Simulation summary

* ThSi2-type YSi2 (I4_1/amd): DFT-HSE06 cell volume per atom 19.1 Å³/atom; vs observed: YSi2 (P6/mmm): volume 17.71 Å³/atom (diffraction)